Calculations on cubic GeTe [Fm3̄m] with DFT (PBE) (remark: of the electrons alone, at long wavelengths) yield an index of refraction (n) of 8.74 and a refractive index anisotropy (Δn) of 0.000. Measurements on GeTe (R3m) find a refractive index of 6 (polycrystal, 298 K, zero-frequency limit, electronic part only). With r²SCAN0, we obtain for half-Heusler HfPtSn a volume per atom of 21.0 Å³ per atom. Experiment gives it a volume of 20.94 Å³/atom (diffraction). With r2SCAN meta-GGA, we obtain for cubic Gd₂O₃ a m_spin(Gd) of 6.86 Bohr magnetons. Calculations on K₂CuIn₃Se₆ (potassium copper indium selenide) [C2/c] with vdW-DF2 yield a ΔHf of -0.79 eV atom⁻¹. With r²SCAN0, we obtain for double perovskite Ba₂O₆WZn (r²SCAN-relaxed geometry) a calculated bandgap of 5.53 eV. With revPBE+D3, we obtain for cubic CaTiO3 [Pm-3m] a lattice parameter a of 3.857 Å. When CaTiO3 (Pm-3m) is measured, a = 3.81 Å (E2_1 (perovskite type), listed as cubic, diffraction). Calculations on pyrite-type As₂Pt with SCAN yield a bulk modulus of 162 GPa. When it is measured, the bulk modulus is 220 GPa (high-pressure equation of state). Calculations on spinel CdEr₂S₄ with rVV10 yield a lattice parameter a of 11.242 Å. In the lab, it shows a = 11.135 Å (spinel). With vdW-DF-cx, we obtain for Cs2ZnGe3Te8 [P212121] a ΔHf of -0.39 eV atom⁻¹. With HSEsol, we obtain for Eu3In2P4 [Pnnm] a ΔHf of -0.98 eV atom⁻¹. With r²SCAN0, we obtain for tetragonal NdO₄V a lattice parameter a of 7.320 Å and a cell parameter along the c axis of 6.408 Å. Measurements on NdO4V (I41/amd) find a = 7.331, c = 6.436 Å (powder). Calculations on thenardite (Na₂O₄S) with B3LYP yield a calculated bandgap of 7.17 eV. With r²SCAN, Reuss's bound, as under hydrostatic pressure, we obtain for monoclinic NaNiO₂ a bulk modulus of 128 GPa. In the lab, NaNiO2 (C2/m) shows a bulk modulus of 119.6 GPa (monoclinic Jahn-Teller distorted layered, 290 K, high-pressure neutron powder diffraction). With r²SCANh, we obtain for NaCl-type NTh a volume per atom of 17.2 Å³ per atom. Measurements on it find a volume of 17.01 Å³/atom (diffraction). Calculations on ClOTi [Pmmn] with revPBE (remark: it relaxed far from the starting structure) yield a volume per atom of 22.1 Å³ per atom. Experiment gives ClOTi (Pmmn) a volume of 17.06 Å³/atom (diffraction). Calculations on C15 TaV₂ [Fd3̄m] with SCAN yield a ΔHf of -0.09 eV atom⁻¹. Calculations on BaCuFTe [P4/nmm] with PBE0 yield a lattice parameter a of 4.427 Å and a cell parameter along the c axis of 9.485 Å. Experimentally, it has a = 4.43, c = 9.371 Å (cell quoted from ICSD entry 245624). Calculations on LiBaF3 [Pm-3m] with r2SCAN meta-GGA yield a static εr of 13.0. In experiments on it, the static permittivity is 11.71 (cubic). With MS2, we obtain for NdIr2 [Fd-3m] a ΔHf of -0.66 eV atom⁻¹. Experimentally, NdIr2 (Fd-3m) has a formation enthalpy of -203 kJ/mol (give or take 0.016, by direct synthesis calorimetry). With rev-vdW-DF2, we obtain for rock-salt NTi [Fm3̄m] a ΔHf of -1.93 eV atom⁻¹. Experimentally, it has a formation enthalpy of -336 kJ/mol, or -1.74 eV/atom (NaCl type, 298 K). Calculations on Fe₇C₃ (iron carbide) [Pnma] with vdW-DF2 yield a volume per atom of 9.8 Å³ per atom. In the lab, it shows a volume of 9.31 Å³/atom (diffraction). Calculations on CuN₃ (copper nitride) [I4₁/a] with MS2 yield a volume per atom of 13.0 Å³ per atom. With HSEsol, we obtain for TaCl5 [C2/m] a ΔHf of -1.48 eV atom⁻¹. Experimentally, it has a formation enthalpy of -859 kJ/mol (monoclinic, 298 K). Calculations on orthorhombic Te₂W with r²SCAN+rVV10 (remark: without LO-TO splitting) yield a maximum zone-center phonon frequency (no LO-TO splitting) of 240 cm⁻¹. With optB88-vdW, we obtain for Bi₂Mo₂O₉ (bismuth molybdenum oxide) [P2₁/c] a lattice parameter a of 11.923 Å, a unit-cell edge length b of 10.874 Å, a cell parameter along the c axis of 16.900 Å and a β of 134.66 degrees. With r²SCAN with independent particles and HSE06's gap, at 589 nm, we obtain for yttrium gallium garnet (Ga₅O₁₂Y₃) (r²SCAN-relaxed geometry) an index of refraction (n) of 1.92 and a refractive index anisotropy (Δn) of 0.000. Measurements on it find a refractive index of 1.93 (single crystal, at 633 nm). With r²SCANh, we obtain for hexagonal CW a volume per atom of 10.3 Å³ per atom. Experiment gives CW (P-6m2) a volume of 10.38 Å³/atom (300 K, diffraction). With DFT-LDA, we obtain for In₄Se₃ (indium selenide) [Pnnm] a ΔHf of -0.40 eV atom⁻¹. With BLYP, we obtain for the Gd-Ag compound GdAg₂ [I4/mmm] a lattice parameter a of 3.898 Å and a cell parameter along the c axis of 9.457 Å. In the lab, it shows a = 3.743, c = 9.352 Å (diffraction). With HSEsol, we obtain for L21 GaHfNi₂ a magnetic moment of 0.10 Bohr magnetons per atom. Calculations on modified-fluorite O₂Ru with HSE06+D3 yield a m_spin(Ru) of 1.05 Bohr magnetons. Calculations on MAX-phase AlCCr₂ with revPBE+D3 yield a ΔHf of -0.19 eV atom⁻¹.